Simulation summary

We ran r2SCAN on Ga6AlAs6Sb in R3m, #160 and found that its volume is 23.6 Å³/atom.
When Ba2IrScO6 in P4/mmm (P4/mmm order with 67% unlike pairs) is calculated with r2SCAN, the volume is 13.7 Å³/atom.
We ran MACE-MPA-0 (machine-learned potential) on ZnSnS3 in R-3 and found that its volume is 23.4 Å³/atom.
When RuIr4Si5 in Cmmm, #65 is calculated with PBEsol, the volume is 13.0 Å³/atom.
We ran HSE06 on Hf3Zr3CoSb2 in P-62m, #189 and found that its volume is 20.7 Å³/atom.
When LaSeO in Cmce, #64 is calculated with PBEsol, the volume is 20.3 Å³/atom.
We ran MS-PBEl on NbZn2 in I4/mmm, #139 and found that its volume is 15.1 Å³/atom. Measurements on NbZn2 (P63/mmc) find a volume of 15.02 Å³/atom (diffraction).
When C3H5N5 in P21/c, #14 (at 2 gigapascals) is calculated with rVV10, the volume is 8.0 Å³/atom. Experiment gives C3H5N5 (P21/c) at ambient pressure a volume of 9.01 Å³/atom (298 K, diffraction).